Computed values

[HSE06 hybrid DFT] La₂AlO₂ (No. 139): bulk modulus = 49 GPa
[DFT (PBEsol)] Te₂SeSO₈ (No. 8), uniaxial ε_[010] = +1%, ε⊥ = 0: effective mass of electrons = 0.49 m0
[DFT (PBEsol)] AgIn₃As₂S₂ (No. 115) (remark: without LO-TO splitting): highest phonon wavenumber at q = 0 (without LO–TO splitting) = 284 1/cm
[DFT (PBEsol)] PtNiSi2 (Pm), +1.6% biaxial strain in the (001) plane: electronic DOS in a window of about ±0.4 eV centered on the Fermi energy = 0.273 states/eV per atom, strain energy = 5.888 meV/atom, half-trace of the in-plane stress tensor (compression negative) = 4.390 GPa
[r2SCAN meta-GGA] Mg₄Hg₃S₆Se (No. 160): calculated lowest direct bandgap = 0.939 eV
[DD-RSH-CAM] MnC4N6 (P42/mnm) (remark: not the ground state): highest spin moment of any atom = 4.654 μB; vs experiment: MnC4N6 (Pnnm): ordered moment = 4.61 μB (for Mn, neutron powder diffraction)
[r2SCAN meta-GGA] BaFePtP2 (F222), -1.5% uniaxial strain along [110]: electronic DOS in a window of about ±0.4 eV centered on the Fermi energy = 0.569 states/eV per atom, highest spin moment of any atom = 2.386 μB
[HSE06 hybrid DFT] SrLa₂Cu₃Ag₃ (No. 189): calculated band gap Eg = 0.0 eV
[DFT (PBEsol)] ordered Ga₀.₂₅Al₀.₇₅P (No. 25), -0.75% isotropic strain within the (100) plane: strain energy = 1.362 meV/atom, half-trace of the in-plane stress tensor (compression negative) = -1.359 GPa
[r2SCAN meta-GGA] WCo₇ (No. 225), at the lattice parameters of WCu₇: magnetization M = 1.4 Bohr magnetons per atom
[r2SCAN+D3(BJ)] NbS₂ (No. 205): E_f = -0.9 eV per atom; vs experiment: NbS2 (phase not stated): formation enthalpy = -356 kJ/mol (298.15 K)
[DFT (PBEsol)] Ti₃MoSi₄ (No. 6), -3% isotropic strain within the (001) plane: electronic DOS in a window of about ±0.2 eV centered on the Fermi energy = 0.563 states/eV per atom, strain energy = 25.80 meV/atom, half-trace of the in-plane stress tensor (compression negative) = -9.428 GPa
[DFT-LDA] Na₂AlH₅ (No. 123): E_f = -0.3 eV per atom
[MACE-MPA-0 (machine-learned potential)] Nb3In (P4/mmm): bulk modulus = 135 GPa
[PET-OMat-S (machine-learned potential)] TlCoF6 (R-3): Hill shear modulus = 22.11 GPa, polycrystalline Young's modulus (Hill) = 50.66 GPa, C11 = 44.79 GPa, C12 = -2.38 GPa, C13 = 21.43 GPa, C33 = 67.43 GPa
[HSE06 hybrid DFT] RuPtPdCu (No. 216), at the lattice parameters of FePtPdCu: magnetization M = 0.9 Bohr magnetons per atom